Calculations on MoCu5 in P6322 with PET-MAD-S 1.6 (machine-learned potential) yield a cell volume per atom of 12.3 Å³ per atom. With PBE+D3(BJ), we obtain for ordered In0.75Ga0.25Se0.75S0.25 in P3m1 (+1.5% biaxial strain in the (0001) plane) (remark: doubtful: the gap is so narrow that the bands may be inverted) a directionally averaged hole effective mass (harmonic mean) of 0.090 mₑ. Calculations on InPO3 in R3m (-1.5% uniaxial strain along [11-20]) with rev-vdW-DF2 yield a calculated minimum direct energy gap of 1.165 eV. Calculations on Ge5S3Se2 in Imm2 with MACE-MPA-0 (machine-learned potential) (remark: without LO-TO splitting) yield a maximum zone-center phonon frequency (no LO-TO splitting) of 218 1/cm. With PBE, we obtain for sphalerite zinc(II) selenide (+1% biaxial strain in the (001) plane) a density of 5.050 g/cm^3, an average nearest-neighbour interatomic distance of 2.489 Å, a shortest bond length from Se to its first coordination sphere of 2.489 Å and a largest Se–ligand distance in the first coordination shell of 2.489 Å. When unstrained ZnSe (F-43m) is measured, the density is 5.26 g/cm³ (300 K). With PBE+D3(BJ), we obtain for rock salt strontia a calculated minimum direct energy gap of 3.369 eV. As measured, it has a smallest direct gap of 5.79 eV (at X, at an unstated temperature, by optical measurements, on a single crystal). With TPSS, we obtain for InScO3 in R32 an effective mass of electrons of 0.34 mₑ. With GW (G0W0@PBE), we obtain for ordered W0.5Mo0.5S2 in P-6m2 (at 6 GPa) a calculated E_gap of 0.89 eV. In the lab, W0.5Mo0.5S2 (alloy, P63/mmc) at ambient pressure shows a band gap of 1.4 eV (photoluminescence at ambient conditions). Calculations on ordered BaZr0.5Ti0.5O3 in P4/mmm (+3% uniaxial strain along [001]) with PBEsol yield a cell volume per atom of 13.8 Å³ per atom. Calculations on rock salt zinc telluride in Fm-3m with r2SCAN yield a cell volume per atom of 23.6 Å³ per atom. Experimentally, ZnTe (F-43m) has a volume of 28.08 Å³/atom (diffraction). Calculations on tetragonal zirconium dioxide with revPBE yield a calculated E_gap of 4.08 eV. Experimentally, it has a band gap of 5.8 eV (tetragonal). Calculations on wurtzite aluminum nitride in P6_3mc with PW91 yield a cell volume per atom of 10.7 Å³ per atom. Experimentally, it has a volume of 10.43 Å³/atom (diffraction). With r2SCAN, we obtain for Hf2Zr3O10 in I4/mmm (+3% biaxial strain in the (001) plane) a calculated minimum direct energy gap of 3.403 eV. With PBE+D3, we obtain for monoclinic indium monoselenide (remark: doubtful: it relaxed to a cell whose proportions differ from the given one's by over 8%) a cell volume per atom of 28.0 Å³ per atom. With PBEsol, we obtain for CaCu5-type YCo5 (+0.75% biaxial strain in the (0001) plane) a DOS near EF (about ±0.2 eV) of 1.522 states/eV per atom, a spin polarisation in the vicinity of the Fermi level of -79.59 %, a maximum local spin moment of 1.577 μB, an elastic strain energy of 1.167 meV per atom and an average in-plane stress (tensile positive) of 1.874 GPa. Experiment gives unstrained YCo5 (CaCu5 type, P6/mmm) an ordered moment of 1.77 μB (for Co, 2c site, neutron diffraction). Calculations on InAu2Sb3 in Imm2 with PBE yield a cell volume per atom of 29.0 Å³ per atom. Calculations on CoFe3 in C2/m with PBE yield a formation energy per atom of 0.13 eV/atom. With PBEsol, we obtain for GeSi2 in C2/m (+3% biaxial strain in the (001) plane) (remark: doubtful: the gap is so narrow that the bands may be crossed or inverted) a calculated E_gap of 0.03 eV. With PET-OMat-S (machine-learned potential), we obtain for Y3Sc3GaN7 in R3m a cell volume per atom of 12.6 Å³ per atom. With GW (G0W0@PBE), we obtain for 3C-silicon carbide in F-43m a calculated E_gap of 2.24 eV. In experiments on SiC (F-43m), the band gap is 2.36 eV (3C, 300 K). Calculations on B2 TiCu in Pm-3m (started as P4/mmm) with AM05 (remark: doubtful: it includes the strain energy of another functional's geometry) yield a formation energy per atom of -0.03 eV/atom. In the lab, TiCu (P4/nmm) shows a formation enthalpy of -22.2 kJ/mol (powder, calorimetry). With LDA, we obtain for WReS2Te2 in P-6m2 (at 1 GPa) a calculated E_gap of 0.00 eV. Calculations on SrZr3O6 in P4/mmm (on the lattice of SrTi3O6) with HSE06 yield a calculated E_gap of 0.00 eV. With r2SCAN, we obtain for 3R-MoSSe in R3m (+2% uniaxial strain along [11-20], other dimensions held) a calculated E_gap of 0.77 eV. When MoSSe (Janus 1H monolayer, P3m1) is measured, the optical gap is 1.75 eV (monolayer, 77 K, photoluminescence).